FeGe2 (I4/mcm) / r²SCAN+rVV10 / DOS within ~0.4 eV of E_F: 0.404 states/eV per atom / spin polarisation near the Fermi level: -5.21 % / max. atomic spin moment m_s: 1.994 μB [experiment: ordered moment = 1.2 μB (for Fe)]
Ge2As2Te5 (P-3m1, #164) / r²SCAN+rVV10 / cell length a: 4.110 Å / lattice parameter c: 16.91 Å [experiment: a = 4.084, c = 17.01 Å (trigonal)]
Cd2OS(010) (Cm, #8), 9.7 Å film / HISS / theoretical minimum direct energy gap: 2.529 eV
AuPtCa2 (P4/mmm, #123) / MACE-MPA-0 (machine-learned potential) / formation energy per atom: -0.8 eV atom⁻¹
ZnNiCe(10-10) (P-62m, #189), 11.9 Å film / GGA-PBEsol / magnetization M: 0.1 μB per atom
MnSr2O3F(100) (P4/nmm, #129), 3.8 Å film / HSE06 (remark: not the ground state; doubtful: it includes the strain energy of another functional's geometry) / E_surf: 0.7 J/m2
Bi2Si3O9 (P63/m), Ti substituting for Bi, 1 in 4 / HSE06 / cell length a: 6.764 Å / lattice parameter c: 9.613 Å / avg. dopant–NN distance (3 neighbors): 1.900 Å / volumetric strain based on volume per atom: -2.857 %
Cu2YLaO2Te2 (P4mm, #99) / evGW0@r²SCAN / theoretical largest eigenvalue gap in the neighborhood of the Fermi level: 1.945 eV / theoretical E_gap (HOMO-LUMO): 1.945 eV
Zr2N(10-10) (P-3m1, #164), 8.5 Å film / r²SCAN / vacuum work function: 3.2 eV
LaNi2Al3 (P6/mmm), neutral Ni vacancy, 54-atom cell, from the pure elements / r²SCAN / formation energy E_f: 1.3 eV
Si4CGe3 (Cm) / r²SCAN / DOS within ~0.4 eV of E_F: 0.073 states/eV per atom / shear modulus (VRH average): 70.53 GPa / polycrystalline Young's modulus (Hill): 170.9 GPa / Poisson's ratio (Voigt–Reuss–Hill average): 0.212 / calculated Vickers hardness (empirical relation): 10.65 GPa / aggregate compressional wave velocity V_P: 7.037 km s⁻¹
VNbS5 (P21/m, #11) / r²SCAN+D3(BJ)-ATM / DOS within ~0.4 eV of E_F: 0.380 states/eV per atom
hexagonal perovskite Nb4Ba5O15, Sc incorporated on the Nb sublattice (ScNb) (3-fold site), 1 in 4 / HSE06 / energy of substitution: 3.9 eV
Li2TaVS4 (Amm2) / PBEsol+DMFT / largest long-lived d-shell local moment in the paramagnetic state: 0.189 μB / maximum equal-time d-shell moment: 1.857 μB
Heusler FeCo2Si, Rh incorporated on the Si sublattice (RhSi), 1 in 8 / HSE06 / spin polarisation near the Fermi level: 60.76 % / max. atomic spin moment m_s: 3.316 μB
Ba2GeNAs (P21/m, #11), neutral missing As atom (VAs), 40-atom cell / HSE06 / theoretical largest eigenvalue gap in the neighborhood of the Fermi level: 0.395 eV / theoretical E_gap (HOMO-LUMO): 0.000 eV